Formula & Space group & System & Method & Result & experiment \\
\hline
In6AlAs7 & Cm & +1.6% uniaxial strain along [100] & r²SCAN & cell parameter a 18.92 Å; lattice constant b 4.251 Å; lattice parameter c 10.46 Å; ρ 5.305 g/cm³; mean nearest-neighbour distance 2.594 Å; shortest In nearest-neighbour distance 2.634 Å & - \\
HfTi3C3N & R3m & -0.5% biaxial strain in the (0001) plane & LAK & electronic DOS in a window of about ±0.2 eV centered on the Fermi energy 0.157 states/eV per atom & - \\
InTe & P6₃/mmc, #194 & - & PBE+D3 & average volume per atom 36.1 Å³ per atom & InTe (Fm-3m): volume 29.22 Å³/atom (diffraction) \\
LiAgBrI & R3m, #160 & - & PBE+D3(BJ) & electron effective mass 0.26 m_e & - \\
Ti & Im-3m & at 2 GPa & EAM (force field) & K0 120 GPa & Ti (β, Im-3m) at ambient pressure: bulk modulus 89.6 GPa (adiabatic, just above the α-β transformation temperature) \\
V₂NbN₃ & P6̄, #174 & - & PBEsol+SOC & electronic DOS in a window of about ±0.2 eV centered on the Fermi energy 0.293 states/eV per atom & - \\
ordered Ga₀.₅Al₀.₅N & R3m, #160 & uniaxially strained by +1.5% along [112̄0] & GW (G0W0@PBE) & calculated bandgap energy 3.97 eV & - \\
33R-SiC & - & uniaxial strain ∥ [0001]: +1.6%, transverse dimensions constant & GGA-PBEsol & hole effective mass (harmonic mean over directions) 0.700 m_e; strain-induced change in total energy 4.392 meV atom⁻¹; uniaxial stress (tension positive) 8.415 GPa & unstrained SiC (phase not stated): hole mass 1 m_e (mean value) \\
rhombohedral Bi & R3̄m, #166 & +3% [0001]/[112̄0] shear strain & GGA-PBE & mean nearest-neighbour distance 3.090 Å; shortest Bi nearest-neighbour distance 3.090 Å; longest Bi–X distance (X = first-shell neighbor) 3.132 Å & - \\
LiPtIn₂ & Fm3̄m, #225 & - & GGA-PBE & elastic modulus C44 52.26 GPa; VRH Poisson's ratio 0.341; longitudinal sound velocity vl (polycrystalline) 3.536 km/s; speed of sound (shear waves, polycrystal) 1.737 km/s; Debye temperature derived from elastic moduli 221.4 K & - \\
Ba₄GaTaO₈ & C2/m, #12 & - & GGA-PBE & average volume per atom 16.3 Å³ per atom & - \\
W7Mo & C2/m & +1% biaxial strain in the (001) plane & PET-OMAD-S (machine-learned potential) & strain-induced change in total energy 4.370 meV atom⁻¹; mean in-plane stress σ∥ (positive = tensile) 4.435 GPa & - \\